First-principles data

Calculations on tetragonal Ti2ZrHfAs2 (I4mm) (external pressure of 5 GPa) with MACE-MPA-0 (machine-learned potential) (remark: without LO-TO splitting) yield a highest Γ-point phonon frequency of 322 1/cm.
Calculations on Ba6SeSTe4 (C2/m) with r²SCAN (remark: without LO-TO splitting) yield a highest Γ-point phonon frequency of 171 1/cm.
Calculations on orthorhombic Al2CuZnLi4 (Cmmm) with GGA-PBEsol (remark: without LO-TO splitting) yield a highest Γ-point phonon frequency of 444 1/cm.
With r2SCAN+D3(BJ), we obtain for rhombohedral SnZrHfS6 (R3) (external pressure of 0.5 GPa) (remark: without LO-TO splitting) a highest Γ-point phonon frequency of 335 1/cm.
Calculations on wurtzite cadmium monosulfide (P63mc) (uniaxial [11-20] strain of +1%) with GGA-PBEsol (remark: without LO-TO splitting) yield a highest Γ-point phonon frequency of 295 1/cm. Experimentally, CdS (F-43m) has a highest zone-centre phonon of 246 cm⁻¹ (film, 4.1 nm, 100 K, in situ resonant Raman).
With r²SCAN, we obtain for monoclinic Pt3Co (C2/m) ((001) biaxial strain, ε = +2.4%) (remark: without LO-TO splitting) a highest Γ-point phonon frequency of 198 1/cm.
Calculations on tetragonal In5PdCa (P4/mmm) with PET-OMat-S (machine-learned potential) (remark: without LO-TO splitting) yield a highest Γ-point phonon frequency of 179 1/cm.
Calculations on hexagonal RhLaGe (P-6m2) with GGA-PBEsol (remark: without LO-TO splitting) yield a highest Γ-point phonon frequency of 224 1/cm.
Calculations on rhombohedral strontium tin oxide (SrSnO3) (R-3c) with GGA-PBEsol (remark: without LO-TO splitting) yield a highest Γ-point phonon frequency of 733 1/cm.
With PET-OMAD-S (machine-learned potential), we obtain for rhombohedral MgCd3S3Te (R3m) (remark: without LO-TO splitting) a highest Γ-point phonon frequency of 315 1/cm.
With GGA-PBEsol, we obtain for monoclinic cesium bisulfide (CsHS) (P21/m) (remark: without LO-TO splitting) a highest Γ-point phonon frequency of 2571 1/cm.
With MACE-MPA-0 (machine-learned potential), we obtain for monoclinic bismuth orthoniobate (BiNbO4) (C2/c) (under biaxial strain of +2% in the (001) plane, other dimensions fixed) (remark: without LO-TO splitting) a highest Γ-point phonon frequency of 698 1/cm. Measurements on unstrained BiNbO4 (Pnna) find a highest zone-centre phonon of 894 cm⁻¹ (powder, Raman scattering at room temperature).
With GGA-PBEsol, we obtain for MnFeB2 (Amm2) (+1.5% biaxial strain in the (001) plane) (remark: without LO-TO splitting) a highest Γ-point phonon frequency of 740 1/cm.
With MACE-MPA-0 (machine-learned potential), we obtain for cubic Co4IrTi (F-43m) (remark: without LO-TO splitting) a highest Γ-point phonon frequency of 286 1/cm.
With GGA-PBEsol, we obtain for trigonal AlCu2Si2 (P-3m1) (remark: without LO-TO splitting) a highest Γ-point phonon frequency of 306 1/cm.
With PET-OMat-S (machine-learned potential), we obtain for A15 V3Ge (Pm-3n) (remark: without LO-TO splitting) a highest Γ-point phonon frequency of 253 1/cm.
Calculations on tetragonal silver tetrachloroaluminate (AgAlCl4) (I-4) with GGA-PBEsol (remark: without LO-TO splitting) yield a highest Γ-point phonon frequency of 474 1/cm.
Calculations on tetragonal GaHg2AgTe4 (I-42m) ((001) biaxial strain, ε = -1.2%) with GGA-PBEsol (remark: without LO-TO splitting) yield a highest Γ-point phonon frequency of 193 1/cm.
With PET-OMat-S (machine-learned potential), we obtain for MgHg2S3 (Cc) (remark: without LO-TO splitting) a highest Γ-point phonon frequency of 331 1/cm.
Calculations on hexagonal GaPdO2 (P63/mmc) with SevenNet-l3i5 (machine-learned potential) (remark: without LO-TO splitting) yield a highest Γ-point phonon frequency of 698 1/cm.
With r²SCAN, we obtain for monoclinic K4H2ClBr (P2/m) (external pressure of 6 GPa) (remark: without LO-TO splitting) a highest Γ-point phonon frequency of 847 1/cm.
With HSE, we obtain for La2FeAlO6 (I4/m) (+3% biaxial strain in the (001) plane) (remark: not the ground state; without LO-TO splitting) a highest Γ-point phonon frequency of 740 1/cm.
With GGA-PBEsol, we obtain for orthorhombic CuPt2Mg3 (Cmmm) (remark: without LO-TO splitting) a highest Γ-point phonon frequency of 327 1/cm.
Calculations on monoclinic HgSn2Pb2S5 (Cm) ((010) biaxial strain, ε = -0.75%) with MACE-MPA-0 (machine-learned potential) (remark: without LO-TO splitting) yield a highest Γ-point phonon frequency of 342 1/cm.
Calculations on AsF4 (P1) (at 1.5 GPa) with rVV10 (remark: without LO-TO splitting) yield a highest Γ-point phonon frequency of 685 1/cm.
With GGA-PBEsol, we obtain for rhombohedral In7NP6 (R3m) (remark: without LO-TO splitting) a highest Γ-point phonon frequency of 492 1/cm.
With PET-OMAD-S (machine-learned potential), we obtain for tetragonal CuAu2SbS4 (I-42m) (same cell size and shape as Ag2CuSbS4) (remark: without LO-TO splitting) a highest Γ-point phonon frequency of 283 1/cm.
With r²SCAN, we obtain for tetragonal RuIrW2 (I4/mmm) (remark: without LO-TO splitting) a highest Γ-point phonon frequency of 210 1/cm.
Calculations on In4AsP3 (Cm) (on the lattice of In4SbP3) with r²SCAN (remark: without LO-TO splitting) yield a highest Γ-point phonon frequency of 299 1/cm.
Calculations on orthorhombic Al2In2NAs3 (Amm2) with GGA-PBEsol (remark: without LO-TO splitting) yield a highest Γ-point phonon frequency of 597 1/cm.
With HSE, we obtain for cubic perovskite strontium ferrate(IV) (under uniaxial strain of +4.5% in the [001] direction, other dimensions fixed) (remark: without LO-TO splitting) a highest Γ-point phonon frequency of 509 1/cm. When unstrained SrFeO3 (cubic perovskite, Pm-3m) is measured, the highest zone-centre phonon is 559 cm⁻¹ (300 K, far-infrared ellipsometry).
With GGA-PBEsol, we obtain for monoclinic MnAuO2 (C2/m) (remark: not the ground state; without LO-TO splitting) a highest Γ-point phonon frequency of 604 1/cm.